First-principles data

| Crystal | Symmetry | System | Theory | Result | experimental value |
|---|---|---|---|---|---|
| tetragonal W3V2Ta | P4/mmm, no. 123 | - | DFT (r2SCAN) | cell parameter a 3.123 Å; cell length c 9.376 Å; ρ 15.15 g/cm3; average nearest-neighbor distance ⟨dNN⟩ 2.686 Å; minimum interatomic distance 2.665 Å | - |
| RuIr3 | P-6m2 | - | DFT (r2SCAN) | cell parameter a 2.725 Å; cell length c 8.742 Å | - |
| Ba2BiTaO6 | R-3 | Ge substituting for Ta, 1 in 4 | DFT (r2SCAN) | cell parameter a 6.028 Å; cell length c 14.67 Å; mean dopant-site bond length (CN = 6) 1.948 Å; relative variation of the volume per atom -2.466 % | - |
| BeCN2 | I-4m2 | - | DFT (r2SCAN) | cell parameter a 2.970 Å; cell length c 8.571 Å | - |
| triclinic BiBaBO4 | P-1, no. 2 | - | hybrid DFT (HSE06) | cell parameter a 5.150 Å; unit-cell edge length b 6.573 Å; cell length c 7.160 Å | - |
| trigonal NbTi3Zr2N6 | P3m1, no. 156 | Sn_{Zr} (site 1 of 2), on 1 of 8 sublattice sites | DFT (r2SCAN) | cell parameter a 3.096 Å; cell length c 15.30 Å; mean dopant-site bond length (CN = 6) 2.223 Å; relative variation of the volume per atom 0.419 % | - |
| monoclinic CuI2O6 | P21/m, no. 11 | - | r2SCAN+D3(BJ) | cell parameter a 4.975 Å; unit-cell edge length b 6.305 Å; cell length c 8.176 Å | - |
| rhombohedral AuOCl | R-3, no. 148 | - | hybrid DFT (HSE06) | cell parameter a 13.73 Å; cell length c 6.483 Å | a = 13.624, c = 6.376 Å (diffraction) |